compound  symmetry  case  observed  theory  remark  result
A15 Nb$_{3}$In  -  -  -  r²SCAN  doubtful: the average over energy may be far from the value at the Fermi level itself, and can even change the other way  density of states within about 0.4 eV of the Fermi level 1.249 states/eV per atom
2H-YCuO$_{2}$  P6$_{3}$/mmc  -  -  r²SCAN  -  volume 15 Å³/atom
La$_{2}$TeSO$_{2}$  Aem2  2/2 superlattice  -  PBEsol  -  density of states within about 0.4 eV of the Fermi level 0.059 states/eV per atom
HfSSe  -  atomically thin sheet  -  LDA (VWN)  -  calculated smallest direct gap 1.484 eV
VMoB$_{3}$  Amm2  1/1 superlattice  -  MACE-MPA-0 (machine-learned potential)  -  shear modulus (Hill average) 221.2 GPa; Young's modulus (Hill average) 546.8 GPa; highest zone-centre vibration of the computed cell 898.0 cm⁻¹; Poisson's ratio (Hill average) 0.236; longitudinal speed of sound in a polycrystal 9.766 km/s; transverse speed of sound in a polycrystal 5.742 km/s
SnZnTeSe  P3m1  -  -  r²SCAN  -  calculated band gap 0.6 eV
HfZrNi2Ge4  P4mm  -  -  MS1  doubtful: it includes the strain energy of another functional's geometry  energy of formation -0.6 eV/atom
Hf2Sc4CuAu  Pmmm  1 + 1 superlattice  -  r²SCAN  -  calculated band gap 0.0 eV
Sn$_{2}$Sb$_{2}$O$_{4}$ICl  Amm2  -  -  r²SCAN  -  energy of formation -1.2 eV/atom
NiCuSn$_{4}$  P4/mmm  -  -  optB88-vdW  -  density of states within about 0.4 eV of the Fermi level 0.406 states/eV per atom
CaCe$_{3}$Se$_{4}$  Cmmm  -  -  HSE06  -  net moment 0.4 μB/atom
Ca$_{2}$Sn$_{4}$Se$_{3}$S$_{3}$  P2/c  2/2 superlattice  -  PBEsol  doubtful: the gap is so narrow that the bands may be inverted  mean electron mass 0.16 m_e
Ru3As2  P-3m1  -  -  r²SCAN  -  density of states within about 0.4 eV of the Fermi level 0.665 states/eV per atom
Sr2Y2CuAgSeSTe4  Amm2  1 + 1 superlattice  -  r²SCAN  -  volume 28 Å³/atom
Ca$_{2}$AuO$_{3}$  C2/m  -  -  SevenNet-l3i5 (machine-learned potential)  -  bulk modulus 81 GPa
Li$_{2}$Lu$_{2}$Pd$_{2}$SiGe  R3m  2/2 superlattice  -  TPSS  doubtful: it includes the strain energy of another functional's geometry  energy of formation -0.8 eV/atom
AlGaSSe2  Imm2  1 + 1 superlattice  -  r²SCAN  -  mean electron mass 0.45 m_e
Pd$_{4}$Au  Immm  -  -  MACE-MPA-0 (machine-learned potential)  -  bulk modulus 143 GPa
HfVSe$_{4}$  P-3m1  1/1 superlattice  -  PBEsol+DMFT  -  largest lasting moment of a d shell in the paramagnet 0.983 μB; largest instantaneous moment of a d shell 2.008 μB; mass enhancement of the quasiparticles 1.889
HfTiW4N2  P4mm  1 + 1 superlattice  -  PBEsol  -  density of states within about 0.4 eV of the Fermi level 0.590 states/eV per atom; highest zone-centre vibration of the computed cell 674.6 cm⁻¹
CrMnAsP  P2$_{1}$  2/2 superlattice  -  SevenNet-0 (machine-learned potential)  -  bulk modulus 133 GPa
Hg2Ge2SeS  Pmm2  1 + 1 superlattice  -  PBEsol  -  mean distance to the nearest neighbour 2.678 Å; lattice constant a 3.605 Å; lattice constant b 5.415 Å; mean distance from S to its 4 nearest neighbours 2.580 Å
Fe$_{2}$Co$_{2}$Ni$_{3}$Pd$_{3}$  Pc  2/2 superlattice  -  PBEsol  -  volume 12 Å³/atom
B1 calcium oxide  -  -  volume 13.92 Å³/atom (298 K, diffraction)  r²SCAN  -  volume 14 Å³/atom
LaSc$_{3}$As$_{2}$P$_{2}$  Cmm2  2/2 superlattice  -  BEEF-vdW  -  calculated band gap 0.0 eV
Ni3Cu  C2/m  -  -  LDA  -  net moment 0.4 μB/atom
Al$_{2}$Si$_{2}$SbP  Pm  1/1 superlattice  -  HSE06  -  volume 23 Å³/atom
VRh$_{3}$  Pm-3m  -  -  RPA@r2SCAN  -  energy of formation -0.4 eV/atom
AlGaN$_{2}$  P3m1  2/2 superlattice  -  LDA  -  calculated band gap 2.9 eV
Nb3Ta2Mo2  R-3m  -  -  PBEsol  -  volume 17 Å³/atom
delafossite copper gallium oxide  -  -  band gap 2.55 eV (powder, optical absorption)  LDA (VWN)  -  calculated band gap 1.0 eV
Au$_{2}$MnRhS$_{4}$  P2  1/1 superlattice  -  AM05  -  net moment 0.3 μB/atom